crystal	symmetry	method	theoretical band gap E_g [eV]	measured
NaLuSe2	P63/mmc	DFT-r2SCAN	2.16	-
simple cubic Sb	-	r2SCAN+rVV10	0.00	Sb (amorphous): band gap 0.1 eV
PbSb2O6-type SrSb2O6	P-31m	DFT-HSE06	4.91	band gap 5.0 eV (powder, optical)
CaLaIr3Al	P-6m2	DFT-r2SCAN	0.00	-
Ge2RuI6	C2/m	DFT-HSE06	0.98	-
Na2CdSe2	C2/m	DFT-HSE06	2.11	-
double perovskite Sr2AlTaO6	Fm-3m	DFT-PBE	3.66	-
Li3SbO4	P-1	DFT-HSE06	3.73	-
HgVS2	P2/c	DFT-r2SCAN	0.00	-
AgBSe2	I-42d	HSEsol	2.46	-
PbCu2SiS4	P3121	DFT-HSE06	2.30	PbCu2SiS4 (α, trigonal): band gap 1.69 eV
Sc2ZrC2Cl2	R-3m	DFT-HSE06	0.09	-
ZnIn4P4S	R3m	r2SCAN+rVV10	0.98	-
In2SnTe2	R-3m	DFT-HSE06	0.00	-
LiRhO2	Fd-3m	DFT-HSE06	3.37	-
YPt4Zn8	I4/mmm	DFT-PBE	0.00	-